rev-vdW-DF2 predicts that a freestanding sheet of LuTlPI (R3m) (layer count 3) (remark: doubtful) has a conduction band minimum below the vacuum level of 4.8 eV. HSE03 predicts that the (11-20) surface of Al2GaNP2 (P3m1) (film 7.3 angstroms in thickness) has a conduction band minimum below the vacuum level of 3.9 eV. Measurements on SnSe (orthorhombic (GeS-type, Pnma)) find an electron affinity of 4.03 eV ((100) face, photoemission plus optical absorption). PBEsol gives the (110) surface of rock-salt tin(II) selenide (film 8.4 angstroms in thickness) a conduction band minimum below the vacuum level of 3.9 eV. Experimentally, SiO2 (phase not stated) has an electron affinity of 0.9 eV. PBEsol+D3(BJ) gives the (100) surface of rutile-type silicon(IV) oxide (film 10.5 angstroms in thickness) a conduction band minimum below the vacuum level of 3.9 eV. LDA predicts that the (11-20) surface of PbSnSSe (R3m) (4.3 Å film) has a conduction band minimum below the vacuum level of 3.7 eV. As measured, Ta2O5 (phase not stated) has an electron affinity of 3.3 eV. PBEsol predicts that the (010) surface of tantalum(V) oxide (Cmmm) (film 13.1 angstroms in thickness) has a conduction band minimum below the vacuum level of 4.8 eV. HSE06@PBE predicts that a freestanding sheet of SnPtS2Se2 (Pm) (layer count 2) (remark: doubtful) has a conduction band minimum below the vacuum level of 5.0 eV. Experimentally, BaSe (cubic, Fm-3m) has an electron affinity of 0.95 eV (298 K). HSE06@PBE gives the (110) surface of NaCl-type barium monoselenide (film 6.9 angstroms in thickness) a conduction band minimum below the vacuum level of 2.2 eV.